Calculated properties

Compound	Space group	Theory	Remark	Heat of formation [eV atom⁻¹]	experiment
TiW4	Fmmm	GGA-PBEsol	-	-0.04	-
CoNiB2	Pmn2_1	MACE-MPA-0 (machine-learned potential)	-	-0.31	-
TaNb3Ru4	Cmmm	RPBE	doubtful: it includes the strain energy of another functional's geometry	-0.29	-
Y2ScAl2InN6	C2/m	r²SCAN	-	-1.33	-
Ag2NiSn	P4/nmm	GGA-PBEsol	-	-0.06	-
FeGa3	P42/mnm	vdW-DF-cx	doubtful: it includes the strain energy of another functional's geometry	-0.27	formation enthalpy -99.2 kJ/mol (powder, 298 K, direct synthesis calorimetry)
Y2ZnSe4	Fd-3m	r²SCAN	doubtful: it includes the strain energy of another functional's geometry	-1.77	-
NaSn2	Fmmm	GGA-PBE	doubtful: it includes the strain energy of another functional's geometry	-0.08	NaSn2 (phase not stated): formation enthalpy -20 kcal/mol (298 K)
Ga6P5N	P31m	PET-OMat-S (machine-learned potential)	-	-0.37	-
In2AlP3	Cc	PET-OMAD-S (machine-learned potential)	-	-0.32	-
monoclinic zirconium oxide	P2_1/c	r²SCAN	-	-3.75	formation enthalpy -263.1 kcal/mol (monoclinic, 298 K)
In2Ga4P3As3	Cm	GGA-PBE	-	-0.32	-